## AlBN2 (space group P-3m1, trigonal)
rev-vdW-DF2 results
lattice constant a: 2.880 Å
lattice constant c: 13.84 Å
density: 2.199 g/cm³
mean distance to the nearest neighbour: 1.663 Å

## HfZr3O8 (space group C2/m)
r2SCAN meta-GGA results
remark: doubtful: it includes the strain energy of another functional's geometry
energy of formation: -3.77 eV/atom

## ordered Mg0.75Zn0.25O (space group P3m1, trigonal), +1.5% biaxial strain in the (11-20) plane
DFT (PBEsol) results
hole mass (harmonic mean over directions): 1.006 m_e
energy relative to the unstrained cell: 2.667 meV/atom
mean in-plane stress, positive in tension: 2.574 GPa

## Ir6MoTi5 (space group Pm, monoclinic), -0.75% biaxial strain in the (010) plane
PET-OMAD-S (machine-learned potential) results
volume: 14.5 Å³/atom

## HfSiTe (space group P4/nmm, tetragonal)
DFT-LDA results
energy of formation: -0.80 eV/atom

## ordered Ge0.75Si0.25 (space group R3m, rhombohedral), -2.4% biaxial strain in the (11-20) plane
Tersoff (force field) results
lowest optical phonon at the zone centre (negative if imaginary): 115.0 cm⁻¹

## ScLaB4C4 (space group P4/m, tetragonal)
DFT (PBEsol) results
energy of formation: -0.39 eV/atom

## stishovite (SiO2) (space group P4_2/mnm, tetragonal), at 9 GPa
SevenNet-l3i5+D3(BJ) (machine-learned potential) results
volume: 7.7 Å³/atom
lab value: SiO2 (P42/mnm) at ambient pressure: volume = 7.79 Å³/atom (diffraction)